Compound  Space group  System  measured  Functional  Volume [Å³/atom]
triclinic AsS16Se16Si15  P1  -  -  vdW-DF3-opt2  25
hexagonal Pt3Th  P6_3/mmc  -  -  GGA-PBEsol  18
rhombohedral Al2MgSe4  R-3m  -  -  HSE06+D3  23
rhombohedral B2BeO4  R-3  -  -  r2SCAN meta-GGA  7
triclinic ordered Cu2Sn0.125Si0.875O3  P1  -  -  B3LYP  14
trigonal Al2Co3NiSi4  P3m1  -  -  r2SCAN meta-GGA  12
tetragonal Ag2MgPbSe4  I-4  -  -  HSEsol  27
monoclinic FHInN  P2_1  -  -  HSE06+D3  11
tetragonal ordered MgSe0.5S0.5  P4/mmm  -  -  r2SCAN meta-GGA  19
BaY4Ga5  Cmcm  -  -  r2SCAN+rVV10  26
orthorhombic sodium antimonite  Ccc2  -  -  r2SCAN meta-GGA  18
orthorhombic Mo2Nb2O11  Imm2  -  -  r2SCAN+rVV10  13
cubic Al6Mg4S13  I-43m  -  -  r2SCAN meta-GGA  24
tetragonal Sc8Si5  I4/mcm  -  -  r2SCAN meta-GGA  20
tetragonal Be10C4MgN2  P-4m2  -  -  r2SCAN meta-GGA  7
B2PoF6  P31  -  -  r2SCAN+rVV10  17
Be2Se3  Cm  no spin  -  r2SCAN+rVV10  20
trigonal S7Se2  P3_1  -  -  r2SCAN+rVV10  28
triclinic Hf15O31Sr  P1  -  -  r2SCAN meta-GGA  12
orthorhombic Al3Sb3Te2Zn2  Imm2  -  -  r2SCAN+rVV10  29
rhombohedral HgSe18Sn9  R-3m  -  -  r2SCAN+rVV10  27
hexagonal ordered Cs0.5Li0.5Sn  P6_3/mmc  -  -  r2SCAN+rVV10  37
tetragonal Ge3TaZr4  I4/mcm  -  -  r2SCAN meta-GGA  19
monoclinic Al5AuEr6O18  P2_1  without spin polarization  -  r2SCAN0  10
tetragonal GeSc3Te  P4/nmm  -  -  r2SCAN meta-GGA  22
β-bismuth tetratitanate  -  -  volume = 12.24 Å³/atom (diffraction)  r2SCAN meta-GGA  12
Cs2Cd3S4  C2  -  -  r2SCAN meta-GGA  30
triclinic CrO17V2W3  P1  -  -  r2SCAN+rVV10  13
hexagonal N10Pb2S3Sc14  P-6m2  -  -  r2SCAN meta-GGA  14
ScTiSb  Pnma  -  -  r2SCAN+rVV10  21
rhombohedral Al2C2CrMoTi  R3m  -  -  r2SCAN meta-GGA  12
hexagonal C3Re4Ru  P-6m2  -  -  r2SCAN meta-GGA  11